Calculated properties

Pd3Co (space group No. 59), parallel spin alignment by AM05 => net magnetic moment 0.76 μB/atom; vs experiment: Pd3Co (alloy, Fm-3m): saturation moment per atom 0.85 μB (magnetic induction)
Ni5Cu5Co2 (space group No. 12), +0.75% (001) biaxial strain by HSE06 => net magnetic moment 0.66 μB/atom